rock-salt TiN (Fm-3m), neutral H interstitial, 32-atom cell, Ti-rich by r²SCAN -> E_f 2.47 eV
TiVSe₂Te₂ (Pm) by PBE+D3(BJ) -> formation enthalpy -0.70 eV atom⁻¹
HfZrTi₂N₄ (R3̄m), (112̄0) surface plane, 6.3 Å thick film by GGA-PBE -> density of electronic states g(E) within roughly 0.2 eV on either side of the Fermi level 0.562 states/eV per atom
NaSnN (P6₃mc), (112̄0) surface plane, 10.0 Å thick film by HSE -> conduction band minimum below the vacuum level 2.56 eV
RhSi (P21/c), (001) surface, 5.1 Å film by MS2 -> density of electronic states g(E) within roughly 0.2 eV on either side of the Fermi level 0.404 states/eV per atom
AlCu (C2/m), (100) surface, 11.3 Å film by r²SCAN -> average nearest-neighbor distance 2.550 Å, vertical distance between the film's topmost and bottommost nuclei 9.777 Å, smallest interatomic separation 2.471 Å
1T'-MoTe₂ by MACE-MPA-0 (machine-learned potential) (remark: doubtful: it includes the strain energy of another functional's geometry) -> formation enthalpy -0.26 eV atom⁻¹ [observed: formation enthalpy = -84 kJ/mol (powder, 298.15 K, quoted from O'Hare and Hope)]
Ga2TeS, sheet by vdW-DF-cx (remark: doubtful: it includes the strain energy of another functional's geometry) -> ΔE_mix vs. isostructural 2D GaS and 2D GaTe 31.86 meV per atom